Simulation summary

| Compound | Space group | Case | Method | Remark | Result | experiment |
|---|---|---|---|---|---|---|
| Nb2FeZn | P4/mmm | - | MACE-MPA-0 (machine-learned potential) | - | enthalpy of formation -0.02 eV atom⁻¹ | - |
| MnCo7 | Fm-3m | at 6 GPa | PBEsol | - | net magnetization 1.38 μB/atom | - |
| B2S2O9 | C2 | +1.5% biaxial strain in the (001) plane | rev-vdW-DF2 | - | calculated direct gap E$_g$,dir 6.755 eV | - |
| 1T-PtS$_2$ | P$\bar{3}$m1 | +6.75% shear, axes [11$\bar{2}$0] and [0001] | HSE06+D3 | doubtful | hole effective mass (harmonic mean over directions) 0.572 mₑ | - |
| trigonal Ta-W-Mo compound Ta$_3$W$_2$Mo$_4$ | P$\bar{3}$m1 | - | vdW-DF2 | doubtful | density of electronic states g(E) within roughly 0.2 eV on either side of the Fermi level 0.524 states/eV per atom | - |
| RuAg2O2F4 | C2/m | -3% biaxial strain in the (010) plane, other dimensions held | PET-OMat-S (machine-learned potential) | doubtful: it relaxed to a cell whose proportions differ from the given one's by over 8% | strain energy E$_s$ 1.994 meV atom⁻¹; average of the two in-plane principal stresses (tension taken as positive) -0.627 GPa | - |
| UAl2 | Fd-3m | +1% uniaxial strain along [001] | r2SCAN | - | net magnetization 0.98 μB/atom | - |
| orthorhombic yttrium nickel arsenide (Y$_3$Ni$_4$As$_4$) | Immm | - | WC | doubtful: it includes the strain energy of another functional's geometry | enthalpy of formation -0.97 eV atom⁻¹ | - |
| hexagonal diamond Si | - | - | r2SCAN | - | Voigt–Reuss–Hill shear modulus 68.46 GPa; modulus of elasticity (Hill average) 166.4 GPa; elastic constant C$_{11}$ 200.2 GPa; elastic constant C$_{12}$ 53.20 GPa; elastic constant C$_{13}$ 35.39 GPa | Si (Fd-3m): shear modulus 66.5 GPa, Young's modulus 160 GPa (roughly) |
| tetragonal Ba-In-Bi compound Ba$_2$InBi$_5$ | I4mm | - | PET-OMat-S (machine-learned potential) | without LO-TO splitting | highest optical phonon frequency at Γ 109 cm-1 | - |
| monoclinic Mn-Fe-Pd compound Mn$_3$FePd$_4$ | P2/m | (001) plane strained biaxially by +1%, remaining dimensions unchanged | PBEsol | - | density of electronic states g(E) within roughly 0.2 eV on either side of the Fermi level 0.708 states/eV per atom; spin polarization near the Fermi level -55.75 %; maximum local spin moment 3.837 Bohr magnetons; strain energy E$_s$ 3.074 meV atom⁻¹; average of the two in-plane principal stresses (tension taken as positive) 3.664 GPa | - |
| scheelite-type LuVO$_4$ | I4$_1$/a | (001) plane strained biaxially by +0.8% | r2SCAN | - | atomic volume 11.5 Å³ per atom | unstrained LuVO4 (I41/amd): volume 12.80 Å³/atom (298 K, diffraction) |